First-principles data

compound & space group & case & method & remark & valence band maximum below the vacuum level [eV] & expt. \\
\hline
defect stannite ZnIn2Se4 & I-42m & (101) surface, 15.7 Å film & DFT (PBE) & - & 5.76 & - \\
(11$\bar{2}$0) InAlAsSb surface & P3m1 & 6.5 Å slab & DFT (PBEsol) & - & 5.10 & - \\
lautite (CuAsS) & Pnma & (010) surface, 5.6 Å film & DFT-LDA & - & 5.14 & - \\
(110) cubic zinc telluride surface & - & 8.7 Å slab & DFT (PBE) & - & 5.23 & ionisation energy = 5.76 eV ((110) face) \\
zinc-blende GaP & F-43m & (110) surface, 3.8 Å film & PBE+D3 & - & 5.69 & ionisation energy = 6.01 eV ((110) face) \\
(111) diamond-cubic germanium surface & - & 16.4 Å film with H-terminated surfaces & DFT (PBEsol) & - & 4.32 & - \\
InS (indium(II) sulfide) & P6$_{3}$/mmc & atomically thin sheet, 2 monolayers & r2SCAN+D3(BJ) & - & 6.36 & - \\
GaAlAs$_{2}$ & - & thin film exposing the (11$\bar{2}$0) face, parent-cubic {110} orientation, thickness of about 10 Å, with replacement of the outermost arsenic by antimony & PBEsol+D3 & - & 4.67 & - \\
(11$\bar{2}$0) Mg$_{2}$HgZn$_{2}$Te$_{5}$ surface & R3m & 9.1 Å slab & RPBE & - & 5.36 & - \\
LaTaO4 & Cmc21 & (010) surface, 15.0 Å film & DFT (PBE) & - & 6.14 & - \\
(110) zinc-blende gallium mononitride surface & - & 9.5 Å slab & DFT (PBEsol) & - & 5.83 & GaN (P63mc): ionisation energy = 7.5 eV (p-type; sum of electron affinity and band gap) \\
(100) InScO$_{3}$ surface & C2/m & 17.2 Å slab & DFT (PBEsol) & - & 6.20 & - \\
(110) chalcopyrite cadmium germanium diarsenide surface & - & 12.6 Å slab & HSEsol & - & 5.41 & - \\
PtPdSe2S2 & P21/c & (001) surface, 5.6 Å film & DFT (PBEsol) & - & 5.21 & - \\
aluminum chloride & C2/m & two-dimensional structure, 1 layer thick & r2SCAN+D3(BJ) & - & 8.27 & - \\
(001) Ga$_{2}$Al$_{2}$SiO$_{8}$ surface & C2/m & 22.5 Å slab & DFT (PBEsol) & - & 6.68 & - \\
Ba$_{3}$GaN$_{3}$ & - & thin film exposing the (0001) face, ca. 8 Å thick, in the ordered crystal's own setting, outermost Ga sites occupied by Al & PW91 & - & 2.91 & - \\
Mo$_{2}$S$_{2}$SeTe & - & atomically thin sheet & DFT (PBE) & doubtful & 4.72 & - \\
CsRbClI & R3m & (11-20) surface, 10.2 Å film & DFT (PBEsol) & - & 5.18 & - \\
orthorhombic tridymite (silicon(IV) oxide) & C222$_{1}$ & (110)-oriented surface, 8.7 Å slab & DFT (PBEsol) & - & 8.28 & SiO2 (amorphous): ionisation energy = 9.4 eV \\
LiGaSe2 & - & (11-20) film, about 8 Å thick (on the ordered crystal's own axes), with S for the outermost Se & HSE06 hybrid DFT & - & 6.41 & - \\
(110) CsLi$_{2}$Cl$_{3}$ surface & Cmcm & 7.3 Å slab & MS2 & - & 7.16 & - \\
(001) clinoenstatite-type magnesium metagermanate surface & - & 10.2 Å slab & PBE0@PBE & - & 8.09 & - \\
ScAlN2 & - & (11-20) film, about 9 Å thick ({110} on the underlying cubic axes), with In for the outermost Al & PW91 & - & 3.60 & - \\
HfZrO$_{4}$ (hafnium zirconate) & Pc & (010)-oriented surface, 10.1 Å slab & DFT-LDA & - & 7.21 & - \\
CdBrI & P3m1 & atomically thin sheet, 4 monolayers & PBE+D3(BJ) & doubtful & 6.50 & - \\
monoclinic indium(II) selenide & C2/m & atomically thin sheet, number of layers: 1 & PBE+D3 & - & 5.40 & - \\
InGaSeTe & R3m & atomically thin sheet, 4 monolayers & PBE+D3(BJ) & doubtful & 5.23 & - \\
(110) ScInN$_{2}$ surface & P4/mmm & 4.5 Å slab & DFT (PBE) & - & 3.61 & - \\
MgO (magnesium monoxide) & Fm$\bar{3}$m & (110)-oriented surface, 11.9 Å slab & DFT (PBE) & - & 4.35 & MgO (Fm-3m): ionisation energy = 6.7 eV (MIES) \\
HgZnTe2 & R3m & (11-20) surface, 4.4 Å film & DFT (PBEsol) & - & 5.22 & - \\
(100) RbKS$_{3}$ surface & Cmc2$_{1}$ & 7.4 Å slab & r2SCAN meta-GGA & - & 4.71 & - \\